Calculated properties

In the lab, NdIr2 (Fd-3m) shows a formation enthalpy of -203 kJ/mol (give or take 0.016, by direct synthesis calorimetry). Within HSE06, corrected for spin-orbit coupling, NdIr2 (Fd-3m) is found to have a formation energy of -0.80 eV/atom.

Experimentally, GaN (P63mc) has a C33 of 387 GPa (wurtzite, 300 K), a C44 of 105 GPa (298 K) and a C66 of 123 GPa. gallium(III) nitride (GaN) was studied in PBE+D3, where its elastic constant C33 equals 370 GPa, its elastic constant C44 equals 89.8 GPa and its elastic constant C66 equals 106 GPa.

indium(III) bromide (InBr$_{3}$) (C2/m) was studied in optB88-vdW, where its calculated band gap equals 2.14 eV.

In the lab, ScF3 (Pm-3m) shows a formation enthalpy of -1629.2 kJ/mol (298 K). Within RPBE, cubic scandium trifluoride is found to have a formation energy of -3.88 eV/atom.

In the lab, SnSe (Pnma) shows a shear modulus of 16 GPa (α), a Young's modulus of 26.4 GPa (ultrasonic pulse echo) and a Poisson's ratio of 0.22 (α). alpha-tin monoselenide (Pnma) was studied in AM05, where its isotropic shear modulus equals 20.3 GPa, its isotropic Young's modulus equals 49.9 GPa, its isotropic Poisson's ratio equals 0.230, its elastic constant C11 equals 61.7 GPa, its elastic constant C12 equals 12.2 GPa and its elastic constant C13 equals 15.9 GPa.

As measured, SrTiO3 (Pm-3m) has a bulk modulus of 176 GPa (tausonite, powder, isothermal, static compression). cubic STO (Pm-3m) was studied in optB86b-vdW, where its bulk modulus equals 181 GPa.

Measurements on Cs2ZnGe3Se8 (P212121) find a = 7.576, b = 12.619, c = 17.654 Å (293 K, diffraction, on the paper's own axes). Cs$_{2}$ZnGe$_{3}$Se$_{8}$ (P2$_{1}$2$_{1}$2$_{1}$) was studied in rev-vdW-DF2, where its lattice constant a equals 7.600 Å, its lattice constant b equals 12.424 Å and its lattice constant c equals 17.825 Å.

In experiments on PdAl (Pm-3m), a = 3.049 Å (CsCl type, phase stable above 1128 K). Within revPBE, CsCl-type PdAl is found to have a lattice constant a of 3.092 Å.

In the lab, PrFe4P12 (Im-3) shows a = 7.815 Å (filled skutterudite). Within PBEsol, filled skutterudite PrFe$_{4}$P$_{12}$ is found to have a lattice constant a of 7.737 Å.

When TbScO3 (Pnma) is measured, the optical gap is 5.61 eV (extrapolated as a direct edge, at an unstated temperature, by spectroscopic ellipsometry, on a film). Within G0W0 from PBE, TbScO3 (Pnma) (on the r2SCAN structure) (remark: 4f levels left out) is found to have a calculated band gap of 6.98 eV.

calcite-type FeBO3 (R-3c) was studied in PBE0, where its calculated least direct gap equals 4.45 eV.

When FePd3 (Pm-3m) is measured, the formation enthalpy is -63.99 kJ/mol (high-temperature direct synthesis calorimetry). L12 FePd$_{3}$ was studied in PBE0, where its formation energy equals -0.33 eV/atom.